PBE predicts that In2GaP3 (P3m1) (keeping the In2AlP3 lattice) has a theoretical VBM–CBM gap of 0.6 eV.
HSEsol predicts that CdZn2Te3 (I-4m2) (strained +4.5% in shear between [001] and [110]) has a theoretical minimum direct energy gap of 1.759 eV.
LDA predicts that beta-MgCl2 (P-3m1) has a V/N of 21 Å^3/atom. As measured, it has a volume of 22.68 Å³/atom (diffraction).
PBEsol predicts that Hf2Zr4Ni3Pt3Ge6 (P-4m2) (strained +1.5% in shear between [100] and [001]) has a hole conductivity effective mass (directional harmonic mean) of 0.499 m_0, a strain energy of 1.036 meV/atom and a shearing stress of 1.244 GPa.
PBE+D3(BJ) gives TiWS3Se (P3m1) a V/N of 18 Å^3/atom.
rigid-ion Morse (force field) gives zirconium titanate (ZrTiO4) (Pmn2_1) (+3% [100] uniaxial strain, lateral dimensions fixed) a strain energy of 13.05 meV/atom and a uniaxial stress (tension positive) of 6.836 GPa.
HSE06@PBE gives Al2AsPO8 (P222) a theoretical VBM–CBM gap of 5.4 eV.
HSE06+D3(BJ) predicts that a sheet of CuTe2Cl has an ionization potential of 5.9 eV.
PBE predicts that Hf2ZrNbN4 (P2/m) (+2.4% biaxial strain in the (001) plane) has a density of electronic states g(E) within roughly 0.2 eV on either side of the Fermi level of 0.384 states/eV per atom, a strain energy of 17.71 meV/atom and an average in-plane stress (σxx + σyy)/2 (tensile > 0) of 9.994 GPa.
SCAN gives a 2D sheet of W2SSe3 (isotropic in-plane strain of -0.5%) a strain energy of 0.892 meV/atom and an avg. in-plane σ2D (tension > 0) of -0.854 N/m.
PET-OMAD-S (machine-learned potential) gives RhCo3Ni4Al8 (P4/mmm) a V/N of 12 Å^3/atom.
PET-OMat-S (machine-learned potential) predicts that NiCu4Zn5 (P4/mmm) (+1.6% biaxial strain in the (001) plane) has a strain energy of 0.741 meV/atom and an average in-plane stress (σxx + σyy)/2 (tensile > 0) of 0.442 GPa.
PBE gives L10 NiZn (P4/mmm) a direction-averaged resistivity scaling figure of merit (ρ0λ) of 9.982 10⁻¹⁶ Ω m², a (ρλ)_ab of 13.45 10⁻¹⁶ Ω m², a product of resistivity and electron mean free path along the c direction of 6.586 10⁻¹⁶ Ω m², a ν_VRH of 0.318, a longitudinal sound velocity vl (polycrystalline) of 5.184 km/s and a transverse wave speed cT in a polycrystalline solid of 2.676 km/s.
LDA predicts that CuMnSb (I-4m2) (+2% uniaxial strain along [110]) has a total magnetic moment per atom of 0.0 Bohr magnetons per atom.
LDA gives ScInSe3 (P3m1) a hole conductivity effective mass (directional harmonic mean) of 0.852 m_0.
PET-OMat-S (machine-learned potential) gives ScAlN2 (R3m) (on the lattice of GaAlN2) (remark: without LO-TO splitting) a highest-frequency Γ mode without LO–TO splitting of 799 cm^-1.
LDA predicts that Mg2CdHg2Te5 (I-4m2) (remark: without LO-TO splitting) has a highest-frequency Γ mode without LO–TO splitting of 278 cm^-1.
PBE0 predicts that ScN (P63/mmc) (-1.5% biaxial strain in the (0001) plane) has a theoretical minimum direct energy gap of 2.904 eV. In the lab, unstrained ScN (rock-salt, Fm-3m) shows a smallest direct gap of 2.1 eV.
PBEsol gives Ag2In (R-3m) a (ρλ)_ab of 8.120 10⁻¹⁶ Ω m² and a product of resistivity and electron mean free path along the c direction of 9.977 10⁻¹⁶ Ω m².
HSE06@PBE predicts that Bi6Te5Se (P3m1) (uniaxially strained by -2% along [1-100]) (remark: doubtful: the k-points may have missed a band edge, or a crossing of bands) has a theoretical minimum direct energy gap of 0.307 eV.
PBEsol gives Zn4Te2SSe (Amm2) (at 6 GPa) a hole conductivity effective mass (directional harmonic mean) of 0.225 m_0.
MACE-MPA-0 (machine-learned potential) gives Nb3MoN4 (Pm-3m) an E_form of -0.7 eV/atom.
PET-MAD-S 1.6 (machine-learned potential) gives PbSnPBi (R3m) (remark: doubtful: it relaxed to a cell whose proportions differ from the given one's by over 8%; without LO-TO splitting) a highest-frequency Γ mode without LO–TO splitting of 229 cm^-1.
CHGNet 0.3.0 (machine-learned potential) predicts that rock salt cesium chloride (Fm-3m) (uniaxially strained by -0.5% along [111]) has a strain energy of 0.040 meV/atom and a uniaxial stress (tension positive) of -0.055 GPa.
PBE predicts that HfZrO4 (I41/a) has an E_form of -3.5 eV/atom.
PBE0 gives BaCaHf2O6 (Amm2) a theoretical VBM–CBM gap of 6.1 eV.
SCAN predicts that In2AuSn (P3m1) has a density of electronic states g(E) within roughly 0.2 eV on either side of the Fermi level of 0.454 states/eV per atom.
MACE-MPA-0 (machine-learned potential) gives ScHfSi (P6_3/mmc) a bulk modulus B0 of 109 GPa.
PBEsol gives ScInO3 (R3c) (remark: without LO-TO splitting) a highest-frequency Γ mode without LO–TO splitting of 624 cm^-1.
PBE gives B20 MnSi (P213) (+1% biaxial strain in the (111) plane) a lattice constant a of 4.540 angstrom, a mass density of 5.895 g/cc, a mean nearest-neighbour distance of 2.289 angstrom, a minimum first-shell distance around Si of 2.271 angstrom, a distance from Si to its farthest first-shell neighbor of 2.829 angstrom and an out-of-plane strain normal to (111) of -0.560 %. When unstrained MnSi (P213) is measured, a = 4.556 Å (diffraction). When unstrained MnSi (cubic, P213) is measured, the density is 5.9 g/cm³.
SevenNet-0 (machine-learned potential) gives Cu2NiPbS4 (I-4) (uniaxially strained by +1.6% along [001]) a V/N of 20 Å^3/atom.
PBEsol gives Cs2ZrBr3I3 (R3m) an E_form of -1.7 eV/atom.